{"compound": "C26H38N2", "space_group": "P-1", "method": "r²SCAN+rVV10", "energy offset between the first and second valence bands [eV]": 0.00}
{"compound": "C10H10CdCl2N2S2", "space_group": "C2/c", "method": "r²SCAN+rVV10 shifted to the HSE06 gap", "direct absorption onset at α = 1 μm⁻¹ [eV]": 3.37, "calculated absorption onset relative to the band gap [eV]": 0.06, "direct absorption onset at α = 10 μm⁻¹ [eV]": 3.38, "α_direct at λ = 589 nm [per μm]": 0.00, "ideal solar cell efficiency for a 0.5 μm thick absorber with direct absorption only [%]": 1.9}
{"compound": "Li2MnGeBr6", "space_group": "R3", "method": "r²SCAN+U+rVV10", "conduction-band density-of-states effective mass [m₀]": 4.6, "N_C (300 K) [cm⁻³]": 2.5e+20, "separation between the lowest conduction band and the next one of the same spin [eV]": 0.09, "m_h* [m₀]": 2.0, "effective hole mass for density of states calculations [m₀]": 2.1, "effective density of states for holes at room temperature [cm⁻³]": 7.8e+19}
{"compound": "FrAuUSe3", "space_group": "Cmcm", "method": "r²SCAN+rVV10", "gold site moment [μB]": -0.04, "uranium site moment [μB]": 2.03}
{"compound": "LiCuIn2S4", "space_group": "I-4", "method": "DFT-r2SCAN", "NN Cu–S separation [Å]": 2.32, "NN Li–S separation [Å]": 2.42, "NN In–S separation [Å]": 2.48}
{"compound": "wurtz-stannite Ag2CdSiS4", "observed": "band gap 2.56 eV (powder, diffuse reflectance)", "method": "DFT-r2SCAN", "electronic band gap at the r2SCAN level without SOC [eV]": 1.52}
{"compound": "Rb3K2BaBr6", "space_group": "C2/m", "method": "r²SCAN+rVV10", "formation energy from the elements [eV/atom]": -1.92}
{"compound": "Y2Sc2Sn2C", "space_group": "I4/mmm", "method": "DFT-r2SCAN", "optical absorption per unit volume of a small spherical particle in water between 400 and 700 nm [μm²/μm³]": 16, "optical absorption per unit volume of a small spherical particle in water between 700 and 1350 nm [μm²/μm³]": 4.0}
{"compound": "BaIrAl2", "space_group": "R3m", "method": "DFT-r2SCAN", "ρλ along the worst axis [×10⁻¹⁶ Ω m²]": 82.2}
{"compound": "Ag2PtF6", "space_group": "P4_2/mnm", "method": "DFT-r2SCAN", "NN Pt–F separation [Å]": 1.96, "NN Ag–F separation [Å]": 2.36}
{"compound": "Na2NpPuN4", "space_group": "P2/m", "method": "DFT-r2SCAN", "elastic stiffness constant C11 [GPa]": 102, "elastic stiffness constant C12 [GPa]": 46.5, "elastic stiffness constant C13 [GPa]": 42.7, "elastic stiffness constant C22 [GPa]": 267, "elastic stiffness constant C23 [GPa]": 91.9, "elastic stiffness constant C33 [GPa]": 260}
{"compound": "C10H12Cl2N2Si", "space_group": "C2/c", "method": "r²SCAN + spin-orbit coupling", "valence-band spin splitting Δ_v [meV]": 0.00, "k-linear spin-splitting coefficient of the valence band [eV Å]": 0.00, "magnitude of the conduction-band spin splitting [meV]": 0.00, "spin-splitting coefficient α for conduction electrons [eV Å]": 0.00}
{"compound": "HfCuAu4", "space_group": "C2/m", "method": "DFT-r2SCAN", "calculated electronic band gap E_g with SOC included [eV]": 0.00}
{"compound": "SmPoCl", "space_group": "P4/nmm", "method": "DFT-HSE06", "remark": "4f levels left out", "calculated E_g [eV]": 0.77}
{"compound": "wurtzite CdO", "space_group": "P63mc", "observed": "CdO (Fm-3m): volume 12.95 Å³/atom (diffraction)", "method": "DFT-r2SCAN", "cell volume per atom [Å^3/atom]": 16.2}
{"compound": "TiPd6Te", "space_group": "P4/mmm", "method": "DFT-r2SCAN", "shortest Pd–Pd bond length [Å]": 2.72, "NN Ti–Pd separation [Å]": 2.72, "NN Pd–Te separation [Å]": 2.80}
{"compound": "SrLaAg2", "space_group": "Amm2", "method": "DFT-r2SCAN", "interband part of Im ε(ω) at a photon energy of 0.5 eV": 80, "interband part of Im ε(ω) at a photon energy of 0.75 eV": 55, "interband part of Im ε(ω) at a photon energy of 1 eV": 31, "interband part of Im ε(ω) at a photon energy of 1.25 eV": 20, "interband part of Im ε(ω) at a photon energy of 1.5 eV": 11, "interband part of Im ε(ω) at a photon energy of 2 eV": 8.6}
{"compound": "Sc3Cr2Mn7", "space_group": "C2", "method": "DFT-r2SCAN", "plasma frequency [eV]": 1.03, "root mean square (RMS) electron velocity on the Fermi surface [×10⁵ m/s]": 0.92, "λ × ρ_0 [×10⁻¹⁶ Ω m²]": 47.3, "minimum unscreened plasma frequency [eV]": 0.84, "largest principal plasma frequency [eV]": 1.18, "figure of merit ρλ along the optimal transport axis [×10⁻¹⁶ Ω m²]": 36.2}
{"compound": "ordered LaCuSn0.5Si0.5", "space_group": "P-6m2", "method": "DFT-r2SCAN", "bulk modulus [GPa]": 78}
{"compound": "YNiPuO6", "space_group": "P-31c", "method": "r²SCAN+U", "conduction-band density-of-states effective mass [m₀]": 10, "N_C (300 K) [cm⁻³]": 8e+20, "separation between the lowest conduction band and the next one of the same spin [eV]": 0.03, "m_h* [m₀]": 14, "effective hole mass for density of states calculations [m₀]": 16, "effective density of states for holes at room temperature [cm⁻³]": 1.6e+21}
{"compound": "ordered MgIn0.75Al0.25", "space_group": "P4/mmm", "method": "DFT-r2SCAN", "mean Bader charge on magnesium atoms [e]": 1.47, "mean Bader charge on indium atoms [e]": -1.46, "mean Bader charge on aluminum atoms [e]": -1.48}
{"compound": "Ba8Ga2Ge", "space_group": "C2/m", "method": "DFT-r2SCAN", "remark": "metallic, and in good metals electrons carry most of the heat", "bulk-to-shear modulus ratio": 1.81, "longitudinal wave velocity [km/s]": 2.29, "transverse acoustic velocity [km/s]": 1.29, "v_m [km/s]": 1.44, "T_Debye [K]": 122, "κ_L,min [W/m·K]": 0.22}
{"compound": "Nb8Sn2Ge", "space_group": "C2/m", "method": "DFT-r2SCAN", "Ge 4s electron count per atom (filled states)": 1.3, "normalized first moment of the occupied Ge 4s projected density of states about E_F [eV]": -9.28, "Ge 4p electron count per atom (filled states)": 2.9, "normalized first moment of the occupied Ge 4p projected density of states about E_F [eV]": -3.30}
{"compound": "C9H7FN2O", "space_group": "P2_12_12_1", "method": "r²SCAN+rVV10", "oxygen electric field gradient (V_zz) [×10²¹ V/m²]": 14.0, "η_Q(O)": 0.66, "O quadrupolar coupling magnitude [MHz]": 8.69, "frequency of the uppermost O NQR line [MHz]": 2.43, "fluorine electric field gradient (V_zz) [×10²¹ V/m²]": 26.9, "η_Q(F)": 0.17}